Calculated properties

Calculations on tetragonal Mg-Hg compound MgHg2 [No. 139] with PBE yield an E_f of -0.14 eV atom⁻¹. In the lab, MgHg2 (I4/mmm) shows a formation enthalpy of -60.5 kJ/mol, or -0.209 eV/atom (298 K, Knudsen effusion mass spectrometry).
Calculations on a (10-10)-oriented surface of rhombohedral Pt3Te2 (platinum telluride) [No. 155] with r²SCAN yield a surface energy γ of 0.73 J m⁻².
With VASP (HSE06 single points, Freysoldt), we obtain for a single Ti dopant in ZrO2 at a relative chemical potential Δμ(O) of −3 eV (remark: Fermi level 2 eV below the conduction edge) an E^f of 0.410 eV.
Calculations on orthorhombic RbTaWO6 (rubidium tantalum tungsten oxide) [No. 74] with r²SCAN yield a volume per atom of 15.4 Å3/atom.
With r²SCAN, we obtain for NdRuSi3 [I4mm] an E_f of -0.71 eV atom⁻¹.
Calculations on the C-polar (111) surface of zinc-blende SiC with a mixed monolayer (⅓ CH3, ⅔ N) under an applied strain of +1% with PBEsol yield an E_graft of -0.352 eV per site.
Calculations on cubic AcAlO3 (actinium aluminum oxide) [No. 221] with r²SCAN yield an E_f of -3.61 eV atom⁻¹.
With r2SCAN+rVV10, we obtain for tetragonal LaRuP (lanthanum ruthenium phosphide) [No. 129] an E_f of -1.10 eV atom⁻¹.
With VASP (PBEsol with hybrid band edges), we obtain for SnSe–SnS mixed crystal with 20% SnS and Na impurities at a density of 10^18.8 cm⁻³ (growth conditions: 400 °C, anion share 1) (remark: in holes, at the solubility limit) a log10 of the doping limit in cm⁻³ of 19.83.
With r²SCAN, we obtain for trigonal Y2O2Te (yttrium oxytelluride) [No. 164] a net spin moment of 0.00 Bohr magnetons per atom.
With r2SCAN+rVV10, we obtain for a (101)-oriented surface of orthorhombic Pd4InSb3 (palladium indium antimonide) [No. 44] a surface energy γ of 1.11 J m⁻².
With PBE, we obtain for orthorhombic Sr-Au compound SrAu2 [No. 74] a calculated density of 10.47 g/cm³, a formation energy with respect to competing phases of -97 meV per atom, a cohesive energy of the solid of 3.31 eV atom⁻¹ and a DOS(E_F) of 0.30 per eV per atom.
Calculations on orthorhombic ordered W0.75Mo0.25C [No. 44] with r²SCAN yield a computed band gap of 0.00 eV.
With HSE06, we obtain for +0.5%-strained Si(111) with a mixed 2:1 H/Br termination an electron affinity of 4.43 eV.
Calculations on the (001) surface of BaIrGa [P4/nmm] with r²SCAN yield a surface energy γ of 0.21 J m⁻².
With rev-vdW-DF2, we obtain for Al2SeS [R3m] a net spin moment of 0.00 Bohr magnetons per atom.
With the study of a defect (r2SCAN+rVV10, against HSE06's band edges), we obtain for interstitial H in Cu2HfI6 [C2] a mid-gap defect formation energy in the most favourable chemical-potential limit of 1.63 eV.
Calculations on a 4H-SiC crystal grown in hydrogen (10^−1 bar, 2000 °C, anion share 0.5) with Al incorporated at 10^17 cm⁻³ and then heat-treated at 1200 °C with VASP (PBEsol) (remark: hydrogen from H2 or its compound with the anion, whichever gives it the lower chemical potential) yield a common logarithm of the number of holes per cubic centimeter of 16.73, a log10 of the compensating charge concentration in cm⁻³ of 14.73 and a supersaturation Δμ of -2.01 eV.
Calculations on HfSb2 [Pnnm] with r²SCAN yield an E_f of -0.47 eV atom⁻¹.
Calculations on anhydrite II (anhydrous calcium sulfate) with a hybrid's calculation of manganese's light (HSE06 ΔSCF on r2SCAN+U's structure, scaled to measurement) yield a photon energy of Mn(II) emission of 2.56 eV.
With r2SCAN Berry phase and orbital centroids, we obtain for the C_B(1,0) C_B(1,1) C_N(0,0) C_N(1,-1) O_N(-1,-1) Be_B(-1,-1) defect complex in hBN under (−1, −1)% strain a Stark dipole moment of 7.19 D.
Calculations on Ca3Ni7Be2 [R-3m] with r²SCAN yield a volume per atom of 13.7 Å3/atom.
Calculations on LiCuSb [F-43m] with r²SCAN yield a volume per atom of 18.1 Å3/atom.
Calculations on Si(111) with mixed Cl/H/SiH3 termination (1/3 ML each) under −2% strain with PBEsol yield an E_graft of -0.270 eV per site.
With r2SCAN+rVV10, we obtain for BaOsO5 [P4] a volume per atom of 15.2 Å3/atom.
Calculations on CaBeZnAs2 [P2/m] with the study of doping limits (r2SCAN+rVV10, against HSE06's band edges) yield a p-type pinning energy relative to the VBM of -1.10 eV and an n-type doping limit below the conduction band minimum of 0.11 eV.
Calculations on monoclinic Pt4Ge3P [No. 6] with PBE yield an E_f of -0.40 eV atom⁻¹.
Calculations on tetragonal La3Ir2In2Si2 (lanthanum iridium indium silicide) [No. 115] with PBEsol yield an E_f of -0.74 eV atom⁻¹.
Calculations on ZnTe, doped with 10^16.8 cm⁻³ P, grown at 750 °C with anion share 0.5 and 10^0 bar of hydrogen, annealed at 400 °C with VASP (PBEsol with hybrid band edges) yield a common logarithm of the number of holes per cubic centimeter of 16.83, a log10 of the compensating charge concentration in cm⁻³ of 12.39 and a supersaturation Δμ of -0.675 eV.
With our DFT code (r2SCAN), we obtain for Cu2O containing 10^18.5 Li atoms/cm³, grown at 1100 °C and anion richness 1 (0 = anion-poor, 1 = anion-rich) an E_A − E_V of 0.145 eV.
With r²SCAN, we obtain for rhombohedral Na2ZrBr6 (sodium zirconium bromide) [No. 148] an electron effective mass for density of states calculations of 9.94 m_0, an effective electron mass m_n* in the direction of lowest mass of 3.70 m_0, a largest principal value of the conduction-band effective mass tensor of 20.16 m_0, a splitting between the lowest and next conduction bands at the conduction band minimum of 0.13 eV, a m*_DOS,h of 1.51 m_0 and a smallest principal effective mass of holes of 0.60 m_0.
Calculations on an interstitial H atom in orthorhombic VW2B4 (vanadium tungsten boride) [No. 71] with r²SCAN yield an E_bind (single H interstitial) of -1.64 eV, a ΔV_rel(H_i) of 3.4 Å3 and a net cell magnetic moment change ΔM for one added H atom of 0.00 Bohr magnetons.